DFT results

With RPBE, we obtain for the (100) BaSrBi surface (Imm2) (film 10.3 angstroms in thickness) a work function of 2.2 eV. In the lab, the (111) surface of Au (Fm-3m) shows a work function of 5.31 eV ((111) face). Calculations on the (111) fcc gold surface (film 11.7 angstroms in thickness) with LDA yield a work function of 5.6 eV. With PBEsol, we obtain for the (110) NbNiSi surface (F4̄3m) (film 6.0 angstroms in thickness) a work function of 4.6 eV. When Ca2N (R-3m) is measured, the work function is 3.5 eV (photoemission). Calculations on the (112̄0) dicalcium nitride surface (R3̄m) (film 3.6 angstroms in thickness) with PBEsol (remark: doubtful) yield a work function of 2.1 eV. Calculations on the (010) NaHfGa₈ surface (C2/m) (film 9.0 angstroms in thickness) with PBE yield a work function of 3.8 eV. With PBEsol, we obtain for the (101̄0) alpha-tantalum hemicarbide surface (film 16.1 angstroms in thickness) a work function of 3.7 eV. Calculations on the (112̄0) NiAl₆ surface (R3̄m) (film 4.2 angstroms in thickness) with r2SCAN yield a work function of 4.4 eV. In experiments on AlSb (zincblende, F-43m), the work function is 4.86 eV. Calculations on the (100) surface of AlSb (Cmcm) (8.2 Å film) with PBEsol yield a work function of 4.6 eV.